1. Pd3Pt3Si8 (P2/m, No. 10): DFT (PBEsol) volume 15.7 Å³ per atom
2. LiNaBi2Se4 (P2/m): DFT (PBEsol) volume 25.0 Å³ per atom
3. C20H8N2S4 (P2_1, No. 4), at 4.5 GPa: rVV10 volume 10.0 Å³ per atom [experiment: C20H8N2S4 (P21) at ambient pressure: volume = 12.16 Å³/atom (298 K, diffraction)]
4. La2DyAg (I4/mmm): DFT (PBEsol) volume 29.1 Å³ per atom
5. CuFeBi (P4/nmm, No. 129), +1.6% uniaxial strain along [001]: DFT-LDA volume 16.3 Å³ per atom
6. cubic Laves phase UAl2, +2.4% uniaxial strain along [001]: HSE06 hybrid DFT (remark: doubtful) volume 19.7 Å³ per atom
7. TiCuB (P-3m1, No. 164), +1.5% biaxial strain in the (0001) plane: DFT (PBEsol) volume 11.6 Å³ per atom
8. C10H6Se2 (P-1, No. 2), at 0.5 GPa: rVV10 volume 11.3 Å³ per atom [experiment: C10H6Se2 (P-1) at ambient pressure: volume = 12.25 Å³/atom (298 K, diffraction)]
9. NaNCO (R3m, No. 160): PET-OMat-S (machine-learned potential) volume 14.8 Å³ per atom [experiment: volume = 13.93 Å³/atom (diffraction)]
10. LaHgGa2Al4 (P4/mmm, No. 123): r2SCAN meta-GGA volume 20.6 Å³ per atom
11. LiKPb2Cl6 (R3, No. 146): SevenNet-l3i5 (machine-learned potential) volume 30.6 Å³ per atom
12. WCr10 (C2/m, No. 12), +0.5% biaxial strain in the (010) plane: PET-MAD-S 1.6 (machine-learned potential) volume 12.1 Å³ per atom